Task: estimate the hybrid DFT (HSE06) result for NiSc7I12 (R-3).
Answer: calculated least direct gap 0.95 eV

Task: estimate the r²SCAN+rVV10 result for GaAlSe$_3$ (P31c, No. 159).
Answer: net magnetic moment 0.00 μB/atom

Q: What does r²SCAN+U+rVV10 give for VF$_4$ (vanadium tetrafluoride) (C2/c, No. 15)?
A: The density is 3.28 g/cm³ and the energy above competing phases is 27 meV/atom.
In the lab, VF4 (P21/m) shows a density of 3.15 g/cm³.

Task: estimate the DFT (r2SCAN) result for Zr$_3$FeN (Cmcm, No. 63).
Answer: formation energy -0.84 eV/atom

Task: estimate the r²SCAN+rVV10, against HSE06's band edges result for Ge on As's site in LiGaAl2As2Se2 (P-4m2).
Answer: dopant acceptor level above the valence-band top 0.74 eV and defect's deepest level, from the nearer band edge 0.74 eV

Task: estimate the DFT (PBEsol) result for Ti$_{13}$Rh$_4$Pt$_{15}$N$_6$ (Pm$\bar{3}$m, No. 221).
Answer: density 13.49 g/cm³ and states at Fermi level 0.67 per eV per atom

Q: What does DFT (r2SCAN) give for MgMoO4 (Cmcm)?
A: The shear modulus is 44 GPa and the Young's modulus is 108 GPa.

Task: estimate the hybrid DFT (HSE06) result for ZrNiSn (zirconium nickel tin) (P$\bar{6}$2m, No. 189).
Answer: calculated band gap 0.00 eV
Experiment gives ZrNiSn (half-Heusler, F-43m) a band gap of 0.45 eV (single crystal, optical reflectivity with Kramers-Kronig analysis).

Q: What does DFT (PBEsol) give for Zr$_2$SnO$_2$ (I4/mmm, No. 139)?
A: The density is 7.53 g/cm³, the energy above competing phases is 256 meV/atom and the states at Fermi level is 0.74 per eV per atom.

Task: estimate the DFT (r2SCAN) result for the (103) surface of K3DySc2O6 (I-42d) (remark: 4f levels left out).
Answer: semilocal electron affinity 0.38 eV and semilocal ionisation energy 4.36 eV

Task: estimate the DFT (r2SCAN) result for CsSc$_2$PaS$_4$ (P6$_3$/mmc, No. 194).
Answer: bulk modulus 75 GPa

Q: What does PET-MAD corrected by r²SCAN, by classical dynamics at 300 K give for KNa$_3$GeNb$_2$TeO$_{12}$ (C2/m, No. 12) (temperature: 1200)?
A: The linear thermal expansion at 300 K in dynamics under a potential corrected by DFT is 9.2 10⁻⁶/K.

Q: What does r²SCAN+rVV10 give for KScTeSe (R3m)?
A: The density is 4.20 g/cm³, the energy above competing phases is 16 meV/atom and the cohesive energy is 4.25 eV/atom.

Q: What does DFT (r2SCAN) give for Ba$_{16}$LaCu$_7$NpTe$_7$O$_{48}$ (Cmmm, No. 65)?
A: The net magnetic moment is 0.00 μB/atom.

Q: What does r²SCAN+U give for CuMn$_6$O$_{13}$ (P$\bar{1}$, No. 2)?
A: The largest atomic moment is 2.70 μB, the magnetisation is 0.93 T and the lead of parallel spins over the best other order is 5 meV per magnetic atom.

Q: What does DFT (r2SCAN) give for TaWFeCoGeSi (Pmm2, No. 25)?
A: The shear modulus is 124 GPa and the Young's modulus is 314 GPa.